According to MACE-MPA-0 (machine-learned potential), NbTaCu₂O₆ (R3) has a volume of 11.5 Å³ per atom.

At the GGA-PBEsol level, In2GaBi3 (C222) (-0.8% biaxial strain in the (100) plane) shows a volume of 27.8 Å³ per atom.

According to PET-OMat-S (machine-learned potential), FeLa₂CaO₆ (R3̄) has a volume of 13.4 Å³ per atom.

According to PET-OMat-S (machine-learned potential), Ga₅P₃As₂ (R3m) (uniaxial strain ∥ [11̄00]: -1.5%) has a volume of 21.8 Å³ per atom.

At the GGA-PBEsol level, ScSbSe3 (R3m) shows a volume of 24.6 Å³ per atom.

At the GGA-PBEsol level, In5P4Sb (R3m) shows a volume of 27.1 Å³ per atom.

At the MACE-MPA-0 (machine-learned potential) level, WVSi₄ (F222) shows a volume of 13.1 Å³ per atom.

According to PW91, L10 ZnPd (uniaxial strain ∥ [100]: +1%) has a volume of 14.3 Å³ per atom. As measured, unstrained ZnPd (P4/mmm) has a volume of 14.06 Å³/atom (diffraction).

According to PET-OMat-S (machine-learned potential), Al₄Ni₂CoTi (Pm) has a volume of 14.2 Å³ per atom.

According to MACE-MPA-0 (machine-learned potential), Sn₂In₂Au (Aea2) (+1.5% (001) biaxial strain) has a volume of 26.0 Å³ per atom.

According to SevenNet-l3i5 (machine-learned potential), PtZrSi (Pnma) has a volume of 16.6 Å³ per atom. As measured, PtZrSi (Pnma) has a volume of 16.17 Å³/atom (295 K, diffraction).

At the PET-MAD-S 1.6 (machine-learned potential) level, Mg₃Pb₃S₂Se₄ (P4mm) shows a volume of 24.7 Å³ per atom.

According to GGA-PBEsol, Sn₃ZrSe₈ (R3̄m) has a volume of 26.2 Å³ per atom.

At the GGA-PBE level, NiTiP (Pnma) shows a volume of 12.5 Å³ per atom.

According to MACE-MPA-0 (machine-learned potential), Zn₄MgO₅ (I4̄) (+2% (001) biaxial strain) has a volume of 12.5 Å³ per atom.

At the MACE-MPA-0 (machine-learned potential) level, AlCu₂ScO₄ (C2/m) shows a volume of 11.7 Å³ per atom.

At the r²SCAN level, TiMoN2 (Pmm2) shows a volume of 9.8 Å³ per atom.

According to rVV10, TaSi₂C₂Sn (P3m1) has a volume of 14.7 Å³ per atom.

According to PET-OMAD-S+D3(BJ) (machine-learned potential), Cd₃SeTe₂ (P3m1) (P3m1-type order, 17% pairs of dissimilar atoms) has a volume of 31.0 Å³ per atom.

At the WC level, Li2AgHF2 (P-3m1) (+3% biaxial strain in the (0001) plane) shows a volume of 10.6 Å³ per atom.

At the GGA-PBE level, rock-salt TaC shows a volume of 11.2 Å³ per atom. As measured, it has a volume of 11.04 Å³/atom (diffraction).

According to r²SCAN+rVV10, GaInSc₂N₄ (Cmmm) has a volume of 11.3 Å³ per atom.

According to revTPSS, NiNbSi (F4̄3m) (P = 3 GPa) has a volume of 14.5 Å³ per atom.

According to vdW-DF, ferroelectric NbLiO₃ has a volume of 11.3 Å³ per atom. As measured, it has a volume of 10.55 Å³/atom (diffraction).